Calculated properties

Pb2CdSSe2 [Imm2, #44] by r2SCAN → density 7.537 g/cm³, mean distance to the nearest neighbour 2.884 Å, lattice constant a 4.169 Å, lattice constant b 6.017 Å, lattice constant c 12.59 Å, mean distance from the Cd site to its 6 nearest neighbours 2.872 Å
BeCdGeS4 [I-4, #82] by HSE06 → electron effective mass 0.25 electron masses
AgZnAsO4 [I-4, #82], +0.75% biaxial strain in the (001) plane by mBJ → computed smallest direct gap 3.324 eV
Ti3MoS2Se6 [Pmm2, #25] by rVV10 → formation energy -0.92 eV per atom
ZrZn [Pnma, #62] by r2SCAN → density of states within about 0.2 eV of the Fermi level 0.573 states/eV per atom
α-Ta by BEEF-vdW → volume 18.4 Å³ per atom; vs experiment: volume = 18.06 Å³/atom (diffraction)
BaRh3B2 [P6/mmm, #191], +2% biaxial strain in the (0001) plane by optB88-vdW → volume 14.8 Å³ per atom
Hf4Ga3Si5 [Cm, #8] by PET-OMat-S (machine-learned potential) → bulk modulus 119 GPa
ZrSi2C3 [Imm2, #44], -3.6% biaxial strain in the (100) plane by PBEsol → energy relative to the unstrained cell 46.02 meV/atom, mean in-plane stress, positive in tension -17.40 GPa
SnGe4 [R3m, #160] by PBEsol → density of states within about 0.2 eV of the Fermi level 0.055 states/eV per atom
Rb2Mg2PBi [P4mm, #99], on the lattice of K2Mg2PBi by B3PW91 → computed smallest direct gap 2.022 eV
NiAlGe [F-43m, #216], +0.8% uniaxial strain along [110] by r2SCAN+SOC → density of states within about 0.2 eV of the Fermi level 0.332 states/eV per atom, mean Fermi velocity 9.100 10⁵ m/s, energy relative to the unstrained cell 0.440 meV/atom, uniaxial stress, positive in tension 1.277 GPa
TaNbW2C3 [R3m, #160] by r2SCAN → phonon-limited resistivity at 300 K 52.3 μΩ cm
Pt3Ag2Cu [P-3m1, #164] by HSEsol → density of states within about 0.2 eV of the Fermi level 0.301 states/eV per atom
InGa2Al2As5 [I-4m2, #119] by PBEsol0 (remark: without LO-TO splitting) → highest zone-center phonon 393 cm⁻¹
NaKTa2S4 [P-3m1] by TASK (remark: doubtful) → electron effective mass 0.77 electron masses